According to HSE06@PBE, a two-dimensional crystal of HfSSe (#156) (layer count 4) has a calculated band gap of 1.35 eV.

At the r2SCAN+rVV10 level, the hcp Ir (10-10) surface (film thickness 11.9 Å) (remark: doubtful: it includes the strain energy of another functional's geometry) shows a surface energy of 2.88 J/m2.

According to HSE06@PBE, the ordered Ga0.8Al0.2P (100) surface (#44) (film thickness 5.8 Å) has a calculated smallest direct gap of 1.412 eV.

At the LAK level, the monoclinic HfO2 (010) surface (film thickness 10.3 Å) shows an ionization energy of 3.90 eV.

According to PBEsol, the (110) surface of B2 ZrRu (Pm-3m) (9.1 Å film) has a work function of 4.32 eV.

At the PBEsol level, the Ti (110) surface (#225) (film thickness 8.6 Å) shows a surface energy of 2.07 J/m2. As measured, Ti (phase not stated) has a mean surface energy of 1.7 J/m² (high temperature, printed temperature unit doubtful).

At the non-SCC DFTB (tight binding) level, SiC (#194) shows a volume of 11.5 Å³/atom. Experimentally, SiC (R3m) has a volume of 10.36 Å³/atom (diffraction).

According to EAM (force field), CoPdNi (#156) has an elastic constant C44 of 49.02 GPa.

At the PBEsol level, Ge substituting for Sn (4-fold site) in BaSn5 (P6/mmm) (6.67% Ge) shows a density of states within about 0.4 eV of the Fermi level of 0.476 states/eV per atom.

At the PBE level, the SnCdSeTe (11-20) surface (#160) (film thickness 4.3 Å) shows a surface energy of 0.08 J/m2.

At the r2SCAN+D3(BJ) level, the B1 NaH (110) surface (film thickness 8.5 Å) (remark: doubtful: it includes the strain energy of another functional's geometry) shows a surface energy of 0.65 J/m2.

At the PET-OMat-S (machine-learned potential) level, Mg3Cd2Be2ZnS8 (P2) shows a bulk modulus of 63 GPa.

At the PBE level, PtPd5Si3 (#38) shows an elastic Debye temperature of 311.9 K.

According to r2SCAN, InAlMgO4 (R3m) has a volume of 11.1 Å³/atom.

According to MS2, a Si dopant on an Al site in KAlGeO4 (#159) (25% Si substitution) has a net spin moment of the cell of 1 μB and a largest spin moment on one atom of 0.180 μB.

At the HSE06@PBE level, the (001) surface of Ge (P43212) (3.6 Å film, hydrogen-capped) shows an electron affinity of 2.71 eV.